Computed values

Q: What does a search for surface states (r2SCAN) give for MgZrN2 (I41/amd, #141) (remark: may differ on a face or cut of like energy)?
A: The surface band gap (semilocal DFT) is 0.68 eV.

Q: What does r2SCAN+rVV10 give for BaTl2Sb (P4/mmm, #123)?
A: The theoretical density is 8.54 g/cm3, the formation energy ΔE_cp relative to the most competing phases is 64 meV/atom, the cohesive energy is 2.99 eV atom⁻¹ and the D(E_F) is 0.32 per eV per atom.

In the lab, Y3GaO6 (Cmc21) shows a band gap of 5.49 eV (powder, UV-visible absorption).
Q: What does DD-RSH-CAM with spin-orbit coupling give for Y3GaO6 (Cmc21, #36)?
A: The calculated energy band gap is 6.81 eV.

Q: What does r2SCAN+rVV10 give for SnGe3Te4(0001) surface (R3m, #160)?
A: The E_surf is 0.42 J/m².

Q: What does r2SCAN meta-GGA give for Mg7Ga (Pmmn, #59)?
A: The cell volume per atom is 21.3 Å3/atom.

Task: estimate the HSE06 hybrid DFT result for Bi2Te2O7 (C2/m).
Answer: calculated smallest direct gap 4.17 eV

Q: What does r2SCAN meta-GGA give for Mg33Pt16Sn15 (Fmm2, #42) (no spin)?
A: The ΔH_f is -0.60 eV atom⁻¹.

Q: What does r2SCAN meta-GGA give for La5Cu6 (Cmmm, #65)?
A: The ΔH_f is -0.15 eV atom⁻¹.

Q: What does r2SCAN meta-GGA give for Zr6MnZn5 (Immm)?
A: The net magnetization is 0.00 Bohr magnetons per atom.

Task: estimate the r2SCAN meta-GGA result for HgCd4O5 (I4/m, #87).
Answer: bulk modulus B_0 146 GPa

Q: What does r2SCAN+rVV10 give for Ag8In7HfTe8Se8 (C2, #5)?
A: The ΔH_f is -0.40 eV atom⁻¹.

Q: What does HSE06 hybrid DFT give for Ag2CdSnTe4 (I-4, #82) (carriers: holes)?
A: The smallest eigenvalue of the HSE06 hole effective mass tensor is 0.43 m₀, the m_h* in the heaviest direction (HSE06) is 0.52 m₀, the assured DOS mass m_d* for holes from HSE06 is 0.45 m₀, the valence-band N_v*K* at the HSE06 level is 0.9, the assured p-type complexity factor at the HSE06 level is 0.9 and the min[E_VB1(k) − E_VB2(k)] for the top two valence bands near the VBM (HSE06) is 0.04 eV.

Task: estimate the r2SCAN meta-GGA result for Mg8FeIn7F40 (C2, #5).
Answer: theoretical density 4.16 g/cm3, formation energy ΔE_cp relative to the most competing phases 28 meV/atom and cohesive energy 4.46 eV atom⁻¹

Task: estimate the rev-vdW-DF2 result for ScTeSe4 (C2/m, #12).
Answer: ΔH_f -0.64 eV atom⁻¹

Task: estimate the r2SCAN meta-GGA result for Li12Ag6In(5-3-22) surface (R-3, #148).
Answer: E_surf 0.65 J/m²

Task: estimate the r2SCAN+rVV10 result for NaZn2GaSe4 (I-4, #82).
Answer: theoretical density 4.61 g/cm3, formation energy ΔE_cp relative to the most competing phases 73 meV/atom and cohesive energy 3.13 eV atom⁻¹